First-principles data

- CsPtF6 (R-3m), -3% uniaxial strain along [1-100], other dimensions held: WC strain energy 2.488 meV/atom, applied uniaxial stress (σ > 0 for tension) -1.867 GPa
- K<sub>2</sub>Ga<sub>3</sub> (I4/mmm): r2SCAN+D3(BJ)-ATM calculated band-gap energy 0.55 eV
- BaPdBN (P4/nmm): DFT (PBEsol) density of states within about 0.2 eV of the Fermi energy 0.165 states/eV per atom
- C<sub>10</sub>H<sub>2</sub>F<sub>4</sub>O<sub>2</sub>S (P-1): HSE06+D3(BJ) calculated band-gap energy 4.17 eV
- Hf<sub>2</sub>WC<sub>2</sub>N (Imm2): MS-PBEl density of states within about 0.2 eV of the Fermi energy 0.303 states/eV per atom
- Hf<sub>4</sub>TaC<sub>5</sub> (I4/m): DFT (PBEsol) ΔE<sub>f</sub> -0.97 eV atom⁻¹
- AuBi (P2<sub>1</sub>/m): DFT (r2SCAN) density of states within about 0.2 eV of the Fermi energy 0.399 states/eV per atom, mean Fermi speed 10.79 10⁵ m/s
- ordered Mg<sub>0.25</sub>Zn<sub>0.75</sub>O (Pm): HSE06@PBE calculated min. direct gap 3.122 eV [expt.: Mg0.25Zn0.75O (alloy, wurtzite, P63mc): band gap = 3.8 eV (film, 300 K, optical absorption)]
- Sc<sub>2</sub>ZrPd (P4/mmm): hybrid DFT (HSE06) (remark: doubtful: it includes the strain energy of another functional's geometry) ΔE<sub>f</sub> -0.50 eV atom⁻¹
- BaMg2LaMn (P4/mmm): DFT (PBEsol) (remark: doubtful) magnetization M 0.29 μB/atom
- ScInS<sub>2</sub> (P6<sub>3</sub>/mmc), ε<sub>biax</sub> = +0.5% in the (10-10) plane: hybrid DFT (HSE06) calculated band-gap energy 0.97 eV
- ZrMo<sub>2</sub>CrN<sub>4</sub> (P3m1): MACE-MPA-0 (machine-learned potential) c<sub>44</sub> 137.3 GPa, Poisson's ratio (Voigt–Reuss–Hill average) 0.301, v<sub>L</sub> (polycrystal) 7.759 km/s, v<sub>t</sub> (polycrystal) 4.139 km/s, Debye temperature derived from elastic moduli 632.7 K
- Co<sub>4</sub>AgIr (P4/mmm): DFT (PBEsol) calculated band-gap energy 0.00 eV
- MgCdZn<sub>2</sub>S<sub>4</sub> (R3m), ε<sub>biax</sub> = -1.5% in the (0001) plane: TASK calculated min. direct gap 3.251 eV
- Nb<sub>6</sub>FePd (Pm-3): hybrid DFT (HSE06) density of states within about 0.2 eV of the Fermi energy 0.378 states/eV per atom
- MoZrVS6 (P3m1): r2SCAN+rVV10 (remark: doubtful: it includes the strain energy of another functional's geometry) ΔE<sub>f</sub> -1.16 eV atom⁻¹
- Fe<sub>9</sub>Al<sub>2</sub>Ge (P-3m1): PET-OMat-S (machine-learned potential) ΔE<sub>f</sub> -0.17 eV atom⁻¹
- CaPt<sub>2</sub>AlSn (P4/nmm): MS-B86bl ΔE<sub>f</sub> -0.88 eV atom⁻¹
- AgMnSi (P4/nmm): DFT (PBEsol) c<sub>13</sub> 106.0 GPa, c<sub>33</sub> 246.8 GPa, c<sub>44</sub> 8.54 GPa, largest local magnetic moment (spin contribution) 2.048 μB, Poisson's ratio (Voigt–Reuss–Hill average) 0.414
- ordered LuTe<sub>0.5</sub>S<sub>0.5</sub> (R3m): optB88-vdW v<sub>L</sub> (polycrystal) 4.014 km/s, v<sub>t</sub> (polycrystal) 2.286 km/s, Debye temperature derived from elastic moduli 265.3 K
- NiAs-type AlAs (P63/mmc): DFT (r2SCAN) volume per atom 18.1 Å³/atom [expt.: AlAs (F-43m): volume = 22.67 Å³/atom (diffraction)]
- TiVN<sub>2</sub> (R-3m), ε<sub>biax</sub> = -2.25% in the (0001) plane: DFT-LDA density of states within about 0.2 eV of the Fermi energy 0.600 states/eV per atom
- CsMgIrCl<sub>6</sub> (P312): DFT (PBEsol) shear modulus (VRH average) 8.55 GPa, modulus of elasticity (Hill average) 22.43 GPa, c<sub>11</sub> 37.93 GPa, c<sub>12</sub> 14.93 GPa, c<sub>13</sub> 12.29 GPa
- PbGe<sub>3</sub>Te<sub>4</sub> (Pm): hybrid DFT (HSE06) ΔE<sub>f</sub> -0.13 eV atom⁻¹